## B1 YS
GGA-PBEsol results
density: 4.953 g/cm³
mean distance to the nearest neighbour: 2.727 Å
lattice constant a: 5.454 Å
mean distance from the S site to its 6 nearest neighbours: 2.727 Å
observed: density 4.83 g/cm³, a = 5.466 Å

## orthorhombic Ge2 Si2 Ta1 Ti3 in #47
r²SCAN results
density: 7.018 g/cm³
mean distance to the nearest neighbour: 2.603 Å
lattice constant a: 3.641 Å
lattice constant b: 4.566 Å
lattice constant c: 7.485 Å
mean distance from the Ta site to its 12 nearest neighbours: 2.837 Å

## hexagonal Hg1 S1 in #186
GGA-PBE results
density: 7.143 g/cm³
mean distance to the nearest neighbour: 2.598 Å
lattice constant a: 4.245 Å
lattice constant c: 20.80 Å
mean distance from the Hg site to its 4 nearest neighbours: 2.599 Å
observed: Hg1 S1 (phase not stated): density 8.1 g/cm³

## hexagonal Ag3 Br2 I1 in #187
GGA-PBEsol results
density: 6.844 g/cm³
mean distance to the nearest neighbour: 2.879 Å
lattice constant a: 4.101 Å
lattice constant c: 10.17 Å
mean distance from the Ag site to its 6 nearest neighbours: 2.913 Å